Simulation summary

## NiWO4 in No. 13
r2SCAN meta-GGA results
theoretical band-gap energy: 2.1 eV
experimental value: optical gap 3.0 eV (from a Tauc plot that assumes an indirect gap, at room temperature, by optical absorption, on a platelet of compacted powder)

## Rb2Zn3(SeO3)4 in No. 14, on the r2SCAN structure
HSE06 with spin-orbit coupling results
theoretical band-gap energy: 5.6 eV

## HoCoO3 in No. 62
vdW-DF2 results
remark: 4f levels left out
theoretical band-gap energy: 0.6 eV

## KY(TeO3)2 in No. 62
r2SCAN0 results
theoretical band-gap energy: 5.3 eV

## YPtSb in F-43m
r2SCAN0 results
theoretical band-gap energy: 1.6 eV
experimental value: band gap 0.16 eV (high-temperature resistivity)

## ThOTe in No. 129, on the r2SCAN structure
an optimally tuned hybrid with spin-orbit coupling results
remark: it relaxed far from the starting structure
theoretical band-gap energy: 1.4 eV
experimental value: optical gap 1.45 eV (at an unstated temperature, by optical absorption, on a single crystal)

## rock salt LiBr in No. 225, on the r2SCAN structure
CAM-B3LYP results
theoretical band-gap energy: 9.2 eV
experimental value: band gap 7.9 eV

## chalcopyrite AgAlSe2
rVV10 results
theoretical band-gap energy: 0.9 eV
experimental value: band gap 2.5 eV

## ottemannite Sn2S3 in No. 62
HSE06+D3 results
theoretical band-gap energy: 1.1 eV
experimental value: band gap 1.15 eV (powder, optical measurement)

## Fe4O5 in No. 63
r2SCAN+rVV10 results
theoretical band-gap energy: 0.0 eV

## marcasite-type RuSb2 in Pnnm
PBE0 results
theoretical band-gap energy: 1.1 eV
experimental value: band gap 0.29 eV (marcasite, single crystal, electrical resistivity)

## yellow-phase CsSnI3 in Pnma, on the r2SCAN+rVV10 structure
HISS results
theoretical band-gap energy: 2.9 eV